## YCu4Al in Cmmm
r²SCAN results
heat of formation: -0.33 eV/atom

## CuAl3P2Se2 in P-4m2
r²SCAN results
heat of formation: -0.74 eV/atom

## SrZnAsF in P4/nmm
r²SCAN results
heat of formation: -2.12 eV/atom

## Ho3Ga5O12 in Ia-3d, #230
r²SCAN results
heat of formation: -2.85 eV/atom

## 4H-BaRuO3 in P63/mmc, no spin
r²SCAN results
heat of formation: -2.02 eV/atom

## Fe4GaAl3 in P2/m
revTPSS results
heat of formation: -0.26 eV/atom

## Ca2NiGe2 in C2/m
r²SCAN results
heat of formation: -0.64 eV/atom

## LaMoO4 in C2/c, #15
r2SCAN+U results
heat of formation: -2.87 eV/atom

## LuHf2N in Cmmm, #65
r²SCAN results
heat of formation: -0.95 eV/atom

## Hf2Ti2C3 in C2/m, #12
r²SCAN results
heat of formation: -0.96 eV/atom

## Cu3PSe4 in Pmn21, #31
r²SCAN results
heat of formation: -0.21 eV/atom

## C15 ThIr2
r²SCAN results
heat of formation: -0.86 eV/atom
experiment: formation enthalpy = -234 kJ/mol (give or take 0.035, by high-temperature direct synthesis calorimetry)